When cubic YCuZnAl (F-43m) is calculated with r²SCAN, the atomic volume is 17.2 Å³/atom.

When trigonal Nb3VSn2C2 (P3m1) is calculated with r²SCAN, the atomic volume is 15.3 Å³/atom.

When orthorhombic Y7CuS5 (Cmcm) is calculated with r²SCAN, the atomic volume is 22.5 Å³/atom.

When rhombohedral Mg4Au3As (R-3m) is calculated with r²SCAN, the atomic volume is 18.1 Å³/atom.

When tetragonal Fe3Co4Pt (P4/mmm) is calculated with r²SCAN, the atomic volume is 11.9 Å³/atom.

We ran r²SCAN on rhombohedral K8CmO6 (R-3) and found that its atomic volume is 18.7 Å³/atom.

We ran r2SCAN+rVV10 on PdGeO4 (C2/m) and found that its atomic volume is 11.0 Å³/atom.

We ran r²SCAN on Li2CdNpF8 (I-4) and found that its atomic volume is 12.2 Å³/atom.

We ran r2SCAN+rVV10 on monoclinic Bi2TeSI2 (Pm) and found that its atomic volume is 36.7 Å³/atom.

When trigonal RbAgPdCl6 (P312) is calculated with r2SCAN+rVV10, the atomic volume is 29.3 Å³/atom.

We ran r²SCAN on hexagonal La2GaAl2Ge (P-6m2) and found that its atomic volume is 24.1 Å³/atom.

We ran r²SCAN on hexagonal Hf5NiSb3 (P63/mcm) and found that its atomic volume is 20.0 Å³/atom.

When trigonal Ba6N3ClF2 (P-3m1) is calculated with r2SCAN+rVV10, the atomic volume is 24.0 Å³/atom.

When hexagonal Ga3Bi (P63/mmc) is calculated with r²SCAN, the atomic volume is 22.8 Å³/atom.

We ran r²SCAN on tetragonal ordered NiGa0.5Al0.5 (P4/mmm) and found that its atomic volume is 11.8 Å³/atom.

When tetragonal La2YAlN (P4/mmm) is calculated with r2SCAN+rVV10, the atomic volume is 24.8 Å³/atom.

We ran r²SCAN on tetragonal ordered Ag3In0.5Al0.5 (P4/mmm) and found that its atomic volume is 17.5 Å³/atom.

When triclinic Pd13Ge2 (P-1) is calculated with r²SCAN, the atomic volume is 14.9 Å³/atom.

When tetragonal YZn12 (I4/mmm) is calculated with r²SCAN, the atomic volume is 15.1 Å³/atom. As measured, it has a volume of 15.73 Å³/atom (diffraction).

We ran r²SCAN on tetragonal SmIr2Ge2 (P4/nmm) and found that its atomic volume is 18.0 Å³/atom.

When hexagonal PF5 (P63/mmc) is calculated with r2SCAN+rVV10, the atomic volume is 12.5 Å³/atom.

When Ru5Pt (P-62m) is calculated with r²SCAN, the atomic volume is 13.8 Å³/atom.

We ran r²SCAN on Nb2Rh2InSb (I-42d) and found that its atomic volume is 19.5 Å³/atom.

When tetragonal Y2NiIr3Ga4 (P-4m2) is calculated with r²SCAN, the atomic volume is 17.4 Å³/atom.